{"compound": "L12 YIn3", "method": "SevenNet-l3i5 (machine-learned potential)", "atomic volume [A^3/atom]": 25.2, "measured": "volume 24.33 Å³/atom (diffraction)"}
{"compound": "hexagonal MoP", "method": "SevenNet-0 (machine-learned potential)", "atomic volume [A^3/atom]": 14.6, "measured": "volume 14.35 Å³/atom (diffraction)"}
{"compound": "CdTe", "system": "at 1 GPa", "method": "PET-MAD-S 1.6+D3(BJ) (machine-learned potential)", "atomic volume [A^3/atom]": 33.7, "measured": "CdTe (F-43m) at ambient pressure: volume 34.01 Å³/atom (diffraction)"}
{"compound": "KYS2", "space_group": "R-3m", "method": "DFT-PBEsol", "atomic volume [A^3/atom]": 25.1, "measured": "volume 25.54 Å³/atom (293 K, diffraction)"}
{"compound": "rock-salt LiCl", "space_group": "Fm-3m", "method": "DFT-PBEsol", "atomic volume [A^3/atom]": 16.2, "measured": "volume 17.00 Å³/atom (diffraction)"}
{"compound": "LiAsCl6", "space_group": "R-3", "method": "DFT (LDA)", "atomic volume [A^3/atom]": 19.7}
{"compound": "CsCl-type RhIn", "space_group": "Pm-3m", "method": "PET-OMAD-S (machine-learned potential)", "atomic volume [A^3/atom]": 16.2, "measured": "volume 16.32 Å³/atom (diffraction)"}
{"compound": "Be2C", "space_group": "Fm-3m", "system": "+1.5% biaxial strain in the (001) plane", "method": "DFT-PBEsol", "atomic volume [A^3/atom]": 6.9, "measured": "unstrained Be2C (Fm-3m): volume 6.77 Å³/atom (diffraction)"}
{"compound": "Hf3WAl2C2", "space_group": "P3m1", "method": "DFT-r2SCAN", "atomic volume [A^3/atom]": 15.5}
{"compound": "AuIn2", "space_group": "Fm-3m", "method": "CHGNet 0.3.0 (machine-learned potential)", "atomic volume [A^3/atom]": 25.0, "measured": "volume 22.91 Å³/atom (diffraction)"}
{"compound": "AuCu3-type ScIn3", "space_group": "Pm-3m", "method": "DFT-PBE", "atomic volume [A^3/atom]": 23.3, "measured": "volume 22.18 Å³/atom (diffraction)"}
{"compound": "body-centered cubic Na", "method": "revTPSS", "atomic volume [A^3/atom]": 36.0, "measured": "volume 37.98 Å³/atom (78 K, diffraction)"}
{"compound": "CdPbSe2", "space_group": "P-4m2", "method": "DFT-PBEsol", "atomic volume [A^3/atom]": 33.3}
{"compound": "Heusler HfPd2Al", "space_group": "Fm-3m", "system": "at 16 GPa", "method": "DFT-r2SCAN", "atomic volume [A^3/atom]": 15.1}
{"compound": "vacancy-ordered double perovskite Rb2SnCl6", "space_group": "Fm-3m", "system": "at 0.5 GPa", "method": "PET-OMat-S (machine-learned potential)", "atomic volume [A^3/atom]": 30.3, "measured": "Rb2SnCl6 (Fm-3m) at ambient pressure: volume 28.94 Å³/atom (diffraction)"}
{"compound": "rock-salt ScSe", "space_group": "Fm-3m", "method": "DFT-PBEsol", "atomic volume [A^3/atom]": 19.7, "measured": "volume 20.09 Å³/atom (diffraction)"}
{"compound": "TlBiS2", "space_group": "R-3m", "method": "rev-vdW-DF2", "atomic volume [A^3/atom]": 27.7, "measured": "volume 26.59 Å³/atom (295 K, diffraction)"}
{"compound": "alpha-Sn", "space_group": "Fd-3m", "method": "DFT-PBE", "atomic volume [A^3/atom]": 37.3, "measured": "volume 34.19 Å³/atom (diffraction)"}
{"compound": "rhombohedral YOF", "system": "at 10 GPa", "method": "SevenNet-0 (machine-learned potential)", "atomic volume [A^3/atom]": 12.6, "measured": "YOF (R-3m) at ambient pressure: volume 13.10 Å³/atom (diffraction)"}
{"compound": "Al2PSb", "space_group": "P-4m2", "system": "-1% uniaxial strain along [100]", "method": "PET-OMat-S (machine-learned potential)", "atomic volume [A^3/atom]": 25.1}
{"compound": "Al3SbAs2", "space_group": "I-4m2", "method": "vdW-DF-cx", "atomic volume [A^3/atom]": 25.5}
{"compound": "half-Heusler ScNiSb", "system": "-2.4% uniaxial strain along [001]", "method": "DFT-PBEsol", "atomic volume [A^3/atom]": 18.1}
{"compound": "W2PdB2", "space_group": "Immm", "method": "PET-OMat-S (machine-learned potential)", "atomic volume [A^3/atom]": 11.5}
{"compound": "B2 MgAg", "space_group": "Pm-3m", "system": "at 15 GPa", "method": "DFT-r2SCAN", "atomic volume [A^3/atom]": 15.5, "measured": "MgAg (Pm-3m) at ambient pressure: volume 17.64 Å³/atom (diffraction)"}